First-principles data

With PBEsol, we obtain for ScInN₂ [P3m1, trigonal] (-3% isotropic strain within the (0001) plane) a bulk modulus B_0 of 161 GPa.

With r2SCAN, we obtain for HfW₃Al₂C₂ [P3m1, trigonal] a bulk modulus B_0 of 204 GPa.

Calculations on ScGaPAs [R3m, rhombohedral] with PET-OMAD-S (machine-learned potential) yield a bulk modulus B_0 of 64 GPa.

Experiment gives ZrO2 (P21/c) a bulk modulus of 159 GPa (powder, 298 K, synchrotron X-ray diffraction under hydrostatic pressure). With PBEsol, we obtain for monoclinic ZrO2 [P21/c] (at 12 GPa) a bulk modulus B_0 of 190 GPa.

In the lab, MgS (Fm-3m) shows a bulk modulus of 78.9 GPa. With PET-OMAD-S (machine-learned potential), we obtain for magnesium monosulfide [P6₃mc, hexagonal] a bulk modulus B_0 of 56 GPa.

Measurements on MgB2 (P6/mmm) find a bulk modulus of 151 GPa (X-ray powder diffraction in diamond anvil cell). Calculations on AlB2-type magnesium diboride with PBEsol yield a bulk modulus B_0 of 152 GPa.

With PBEsol, we obtain for GaInSb₂ [C222, orthorhombic] a bulk modulus B_0 of 57 GPa.

Measurements on Mo (Im-3m) find a bulk modulus of 261.2 GPa (bcc, polycrystal, 293 K). With LDA, we obtain for molybdenum [Im3̄m, cubic] a bulk modulus B_0 of 292 GPa.